Calculated properties

Ho2CN2O2 (P-3m1, no. 164), at 5 gigapascals
functional: CAM-B3LYP
computed electronic band gap: 8.02 eV

AgCuAu2Sn2 (Immm, no. 71)
functional: DFT (r2SCAN)
longest Cu–X distance (X = first-shell neighbor): 3.040 Å

NpAl3 (Pm-3m, no. 221)
functional: PBEsol+SOC
largest local spin magnetic moment μ_spin: 3.374 Bohr magnetons
maximum absolute local orbital moment: 2.484 Bohr magnetons
measured: ordered moment = 1.3 μB (for Np, roughly, at a low temperature, by neutron diffraction and Mössbauer spectroscopy, on a polycrystal)

Sc3Sb2Se (Immm, no. 71)
functional: SG4
ΔHf: -1.20 eV per atom

C2H6Cl5SeTa (Cmc21)
functional: revM11
computed electronic band gap: 8.60 eV

CdSbO2F (P21/m), -2% uniaxial strain along [010]
functional: SevenNet-l3i5+D3(BJ) (machine-learned potential)
strain energy: 1.670 meV per atom
σ_uniaxial (tensile > 0): -1.677 GPa

Sn3HfSSe7 (Cm, no. 8)
functional: r²SCANh
computed smallest direct gap: 1.148 eV

C6H8B2O4 (P-1)
functional: rVV10
atomic volume: 8.9 A^3/atom
measured: volume = 9.30 Å³/atom (293 K, diffraction)

Ba2UMnS6 (Fm-3m, no. 225)
functional: hybrid DFT (HSE06)
magnetic moment per atom: 0.50 μB/atom

NbCo3 (I4/mmm, no. 139), at 6 gigapascals
functional: PBEsol+DMFT
largest lasting magnetic moment of any d shell in the paramagnetic regime: 0.410 Bohr magnetons
maximum equal-time d-shell moment: 1.723 Bohr magnetons
quasiparticle mass enhancement factor m*/mb: 1.605

CoFe (C2/m, no. 12)
functional: optB86b-vdW+SOC
magnetic moment per atom: 0.30 μB/atom
measured: CoFe (CuZn type, Pm-3m): saturation moment per atom = 2.35 μB (0 K, ordered state)

AgCu2Cl4 (P-42m, no. 111), at 4 gigapascals
functional: WC
remark: doubtful: the average over energy may be far from the value at the Fermi level itself, and can even change the other way
electronic density of states near the Fermi level (within about 0.2 eV): 0.982 states/eV per atom

InSnCrF6 (P3, no. 143)
functional: hybrid DFT (HSE06)
remark: doubtful: it includes the strain energy of another functional's geometry
ΔHf: -2.46 eV per atom

NaSnF2Br (P21/m, no. 11)
functional: DFT (PBEsol)
remark: doubtful
hole effective mass (harmonic mean over directions): 1.219 m0

ordered In0.5Ga0.5BAs2 (P1, no. 1), (001) biaxial strain, ε = +1.5%
functional: DFT (r2SCAN)
strain energy: 4.257 meV per atom
mean in-plane stress (negative in compression): 2.349 GPa

LaPtGe2Si (I4mm, no. 107)
functional: DFT (PBEsol)
bulk modulus: 114 GPa